{"formula": "HfZrC2", "sg": "P4/mmm", "case": "(110) surface, 4.6 Å film", "xc": "PBEsol", "surface energy [J/m2]": 1.97}
{"formula": "ZrPtSi2(010)", "sg": "Pmc21, orthorhombic", "case": "film 13.8 angstroms in thickness", "xc": "r²SCAN", "remark": "doubtful: it includes the strain energy of another functional's geometry", "surface energy [J/m2]": 2.45}
{"formula": "Na2H6SnO6", "sg": "R-3, rhombohedral", "case": "2D sheet, 2-layer-thick film", "xc": "LDA", "ionization potential [eV]": 5.99}
{"formula": "GeSiO4(010)", "sg": "Cmmm, orthorhombic", "case": "film 6.1 angstroms in thickness", "xc": "PBEsol", "ionization potential [eV]": 8.00}
{"formula": "Sr2ZrSnO6", "sg": "I4/m", "case": "Bi substituting for Sr, 1 in 6", "xc": "PBE", "remark": "doubtful: it includes the strain energy of another functional's geometry", "substitution energy [eV]": 6.26}
{"formula": "TaW2", "sg": "Fmmm", "xc": "PET-MAD-S 1.6 (machine-learned potential)", "volume [Å³/atom]": 16.5}
{"formula": "ScAlN2(001)", "sg": "I41/amd, tetragonal", "case": "film 8.3 angstroms in thickness", "xc": "PBE", "electron affinity [eV]": 2.38}
{"formula": "Zn2SSe", "sg": "P3m1", "case": "(11-20) surface, 3.8 Å film", "xc": "HSE06@PBE", "calculated band gap [eV]": 3.95}
{"formula": "W4S7Te", "sg": "P3m1, trigonal", "xc": "PBE+D3(BJ)", "lattice constant a [Å]": 3.193, "lattice constant c [Å]": 24.67}
{"formula": "Ru2Al3(001)", "sg": "I4/mmm, tetragonal", "case": "film 14.3 angstroms in thickness", "xc": "PBEsol", "surface energy [J/m2]": 1.45}
{"formula": "LaBi2O4Cl", "sg": "P4/mmm, tetragonal", "case": "neutral Cl self-interstitial, 32-atom supercell", "xc": "r²SCAN", "largest shift of a host atom [Å]": 0.155}
{"formula": "ZrWS3Se", "sg": "P3m1, trigonal", "case": "neutral S on the Se site, 24-atom supercell", "xc": "PBE", "density of states within about 0.4 eV of the Fermi level [states/eV per atom]": 0.191}
{"formula": "ZrTiGe2Si2", "sg": "C2, monoclinic", "case": "Al at the Si position (14-fold site), 1-in-12 replacement", "xc": "PET-OMat-S (machine-learned potential)", "substitution energy [eV]": 0.24}
{"formula": "GaAl2PAs2(100)", "sg": "Imm2, orthorhombic", "case": "film 8.0 angstroms in thickness", "xc": "HSE06", "calculated smallest direct gap [eV]": 2.251}
{"formula": "layered hexagonal aluminium nitride(0001)", "case": "film 6.3 angstroms in thickness", "expt.": "AlN (wurtzite, P63mc): electron affinity 1.9 eV (298 K)", "xc": "HSE06@PBE", "electron affinity [eV]": 1.93}
{"formula": "GaSe (gallium monoselenide)", "case": "neutral Ga vacancy in a sheet, 36-atom supercell", "xc": "PBEsol", "work function [eV]": 5.68}
{"formula": "Ge2Sn3SiN8", "sg": "Pm, monoclinic", "xc": "HSE06@PBE", "calculated widest gap near the Fermi level [eV]": 2.317, "calculated gap between filled and empty levels [eV]": 2.317}
{"formula": "SnSiS2Se2", "sg": "P1", "xc": "PBEsol", "energy of mixing from SiSSe and SnSSe in the P1 structure [meV/atom]": -16.87}
{"formula": "CrSi2-type tantalum digermanide", "xc": "PBE+rVV10L", "remark": "doubtful: it includes the strain energy of another functional's geometry", "formation energy [eV/atom]": -0.27}
{"formula": "zinc-blende boron nitride(110)", "case": "film 6.4 angstroms in thickness", "xc": "PBE", "surface energy [J/m2]": 2.81}
{"formula": "InGaAlAs3", "sg": "Cm, monoclinic", "case": "neutral As vacancy (next to 2 Al and 2 In), 36-atom cell, μi = μi(pure element)", "xc": "LDA", "formation energy [eV]": 2.73}
{"formula": "Ge2SSe", "sg": "Pmc21, orthorhombic", "case": "2D sheet, 1 layer thick", "expt.": "Ge2SSe (alloy, Pnma): ionisation energy 5.6 eV (XPS)", "xc": "HSE06@PBE", "ionization potential [eV]": 5.09}
{"formula": "CuScAsCl", "sg": "R3m, rhombohedral", "case": "2D sheet, 3-layer-thick film", "xc": "PBE+D3(BJ)", "density of states within about 0.2 eV of the Fermi level [states/eV per atom]": 0.926}
{"formula": "ReRu(11-20)", "sg": "R-3m, rhombohedral", "case": "film 9.5 angstroms in thickness", "xc": "PBEsol", "calculated band gap [eV]": 0.00}